At the PBE level, YScInN3 (Imm2) (under -1% of biaxial strain in the (100) plane) shows a lattice constant a of 3.311 Å, a cell length b of 3.363 Å and a unit-cell parameter c of 14.03 Å.

Experimentally, Al2H3P3O9 (P63/m) has a = 7.858, c = 7.086 Å (293 K, diffraction). At the PBE level, Al2H3P3O9 (P63/m) shows a lattice constant a of 8.042 Å and a unit-cell parameter c of 7.192 Å.

According to LDA, MgZn2O3 (magnesium zinc oxide) (No. 8) has a lattice constant a of 16.68 Å, a cell length b of 3.222 Å, a unit-cell parameter c of 5.116 Å, a theoretical density of 4.906 g/cm³, an average nearest-neighbour interatomic distance of 1.949 Å and a β (conventional cell) of 90.00 deg.

According to r2SCAN+D3(BJ), substitutional As on the S site (site 3 of 5) in HfTi4S5Se5 (No. 156) (20% As substitution) has a lattice constant a of 3.514 Å, a unit-cell parameter c of 29.34 Å, an average nearest-neighbor distance at the 3-coordinate dopant site of 2.595 Å and a volume change per atom of -0.657 %.

According to PBEsol, Cd2Hg2SSe3 (No. 6) has a lattice constant a of 6.991 Å, a cell length b of 4.279 Å, a unit-cell parameter c of 7.421 Å, a theoretical density of 6.695 g/cm³, an average nearest-neighbour interatomic distance of 2.594 Å and a β (conventional cell) of 90.03 deg.

According to PBE, intermetallic WMoCo6 (No. 187) has a lattice constant a of 5.103 Å and a unit-cell parameter c of 4.087 Å.

At the PBEsol level, substitutional N on the O site in SrSnCO (No. 156) (on 1 of 9 sublattice sites) shows a lattice constant a of 3.749 Å, a unit-cell parameter c of 6.154 Å, an average nearest-neighbor distance at the 4-coordinate dopant site of 2.265 Å and a volume change per atom of 0.443 %.

At the PBE level, substitutional Sn on the Nb site in Li2TaNbO6 (lithium tantalum niobium oxide) (No. 146) (on 1 of 4 sublattice sites) shows a lattice constant a of 5.200 Å, a unit-cell parameter c of 14.01 Å, an average nearest-neighbor distance at the 6-coordinate dopant site of 2.078 Å and a volume change per atom of 0.817 %.

At the PBEsol level, intermetallic PtCuAl2 (No. 4) shows a lattice constant a of 4.739 Å, a cell length b of 4.878 Å, a unit-cell parameter c of 4.832 Å, a theoretical density of 9.297 g/cm³, an average nearest-neighbour interatomic distance of 2.531 Å and a β (conventional cell) of 91.11 deg.

According to r2SCAN, Mo2Pt4NiSi5 (molybdenum platinum nickel silicide) (No. 6) has a lattice constant a of 5.484 Å, a cell length b of 3.422 Å, a unit-cell parameter c of 9.376 Å, a theoretical density of 11.06 g/cm³, an average nearest-neighbour interatomic distance of 2.424 Å and a β (conventional cell) of 91.67 deg.

According to PBEsol, Ag substituting for Sn in Cd2SnS2Se (I4mm) (1 in 5) has a lattice constant a of 3.923 Å, a unit-cell parameter c of 16.60 Å, an average nearest-neighbor distance at the 6-coordinate dopant site of 2.752 Å and a volume change per atom of -2.435 %.

According to PBEsol, Pb2CGe (R3m) has a lattice constant a of 4.029 Å, a unit-cell parameter c of 21.12 Å, a theoretical density of 8.373 g/cm³, an average nearest-neighbour interatomic distance of 2.414 Å and a mean nearest-neighbor distance dNN(Pb) of 2.351 Å.

According to PBE, a film, in (10-10) orientation, of intermetallic AuCuSn2 (thickness ≈ 8 Å) has a lattice constant a of 4.316 Å, a cell length b of 5.324 Å, an average nearest-neighbour interatomic distance of 2.678 Å and a vertical height h between the lowest and highest atoms of 5.798 Å.

In experiments on KMo3Se3 (P63/m), a = 9.022 Å. According to r2SCAN, KMo3Se3 (potassium molybdenum selenide) (No. 176) has a lattice constant a of 9.189 Å and a unit-cell parameter c of 4.492 Å.

According to PBEsol, substitutional Pb on the Ga site in InGaPAs (No. 115) (+1.5% biaxial strain in the (001) plane (indexed on the ordered cell), 1 in 8) has a lattice constant a of 4.130 Å, a unit-cell parameter c of 11.60 Å, an average nearest-neighbor distance at the 4-coordinate dopant site of 2.711 Å and a volume change per atom of 1.745 %.

When CaSO4 (Cmcm) is measured, a = 6.992, b = 6.241, c = 7 Å (diffraction, on the paper's own axes). At the r2SCAN level, anhydrite (CaSO4) (Cmcm) shows a lattice constant a of 7.004 Å, a cell length b of 6.202 Å and a unit-cell parameter c of 7.011 Å.

When CaFe2P2 (I4/mmm) is measured, a = 3.855, c = 9.985 Å (diffraction). According to PBEsol, CaFe2P2 (calcium iron phosphide) (No. 139) has a lattice constant a of 3.787 Å, a unit-cell parameter c of 9.639 Å, a theoretical density of 5.135 g/cm³, an average nearest-neighbour interatomic distance of 2.342 Å and a minimum nearest-neighbour distance of 2.180 Å.

At the PBE level, substitutional Al on the Si site (site 1 of 2) in alpha-Si3N4 (on 1 of 12 sublattice sites) shows a lattice constant a of 7.861 Å, a unit-cell parameter c of 5.668 Å, an average nearest-neighbor distance at the 4-coordinate dopant site of 1.847 Å and a volume change per atom of 1.577 %.

At the PBE level, substitutional Cu on the Ge site in spinel GeFe2O4 (on 1 of 4 sublattice sites) shows a lattice constant a of 8.473 Å, an average nearest-neighbor distance at the 4-coordinate dopant site of 1.995 Å and a volume change per atom of 0.697 %.

Measurements on Th2Zn (I4/mcm) find a = 7.6, c = 5.64 Å (CuAl2 type (C16), X-ray powder diffraction). At the r2SCAN level, intermetallic Th2Zn (No. 140) shows a lattice constant a of 7.656 Å and a unit-cell parameter c of 5.509 Å.

At the r2SCAN+D3(BJ) level, substitutional P on the S site (site 1 of 3) in Sn4S3Se5 (No. 6) (on 1 of 6 sublattice sites) shows a lattice constant a of 5.900 Å, a cell length b of 3.804 Å, a unit-cell parameter c of 13.11 Å, an average nearest-neighbor distance at the 3-coordinate dopant site of 2.605 Å and a volume change per atom of -2.549 %.

At the PBE+D3(BJ) level, substitutional Sc on the Ti site in 1T-TiSe2 ((0001)-oriented, in-plane biaxial strain of -3.6%, 1 of 9 sites doped) shows a lattice constant a of 3.357 Å, a unit-cell parameter c of 6.021 Å, an average nearest-neighbor distance at the 6-coordinate dopant site of 2.590 Å and a volume change per atom of 0.369 %.

At the PBEsol level, BaSrTi2O6 (P4/mmm) shows a lattice constant a of 5.576 Å, a unit-cell parameter c of 3.936 Å, a theoretical density of 5.654 g/cm³, an average nearest-neighbour interatomic distance of 2.131 Å and a mean interatomic distance between strontium and its 12 nearest neighbouring atoms of 2.771 Å.

At the PBE+D3(BJ) level, Ge substituting for In (next to 1 In and 3 Se) in In2SeS (P-6m2) (1 in 16) shows a lattice constant a of 3.941 Å, a unit-cell parameter c of 16.45 Å, an average nearest-neighbor distance at the 4-coordinate dopant site of 2.595 Å and a volume change per atom of -0.469 %.

At the rev-vdW-DF2 level, substitutional Cl on the Se site in WMoSeTe3 (No. 156) (on 1 of 4 sublattice sites) shows a lattice constant a of 3.477 Å, a unit-cell parameter c of 13.75 Å, an average nearest-neighbor distance at the 3-coordinate dopant site of 2.523 Å and a volume change per atom of -0.390 %.

When Cu3SbSe4 (I-42m) is measured, a = 5.645 Å (famatinite). At the PBEsol level, Cu3SbSe4 (I-42m) shows a lattice constant a of 5.629 Å and a unit-cell parameter c of 11.21 Å.

At the PBE level, substitutional In on the Ga site (site 2 of 2) in GaAl2N3 (gallium aluminum nitride) (No. 156) (on 1 of 8 sublattice sites) shows a lattice constant a of 3.171 Å, a unit-cell parameter c of 15.39 Å, an average nearest-neighbor distance at the 4-coordinate dopant site of 2.101 Å and a volume change per atom of 1.470 %.

At the PBE level, substitutional Ag on the Zn site in zinc-blende ZnTe (on 1 of 16 sublattice sites) shows a lattice constant a of 6.187 Å, an average nearest-neighbor distance at the 4-coordinate dopant site of 2.759 Å and a volume change per atom of 0.375 %.

According to PBE, SrNbRu2Si2 (strontium niobium ruthenium silicide) (No. 99) has a lattice constant a of 4.091 Å and a unit-cell parameter c of 7.197 Å.

At the PBE level, substitutional As on the S site in a sheet of TaS2 (tantalum sulfide) (+1% in-plane biaxial strain, 1 in 24 substituted) shows a lattice constant a of 3.373 Å, a vertical height h between the lowest and highest atoms of 3.412 Å, an average nearest-neighbor distance at the 3-coordinate dopant site of 2.635 Å and a ΔA_atom/A_atom of 0.000 %.

At the PBEsol level, Pb substituting for Ga (next to 4 N) in GaAlNP (P3m1) (12.5% Pb) shows a lattice constant a of 3.541 Å, a unit-cell parameter c of 11.58 Å, an average nearest-neighbor distance at the 4-coordinate dopant site of 2.354 Å and a volume change per atom of 3.435 %.

According to PBE, TaP2 (tantalum phosphide) (No. 139) has a lattice constant a of 3.278 Å and a unit-cell parameter c of 8.065 Å.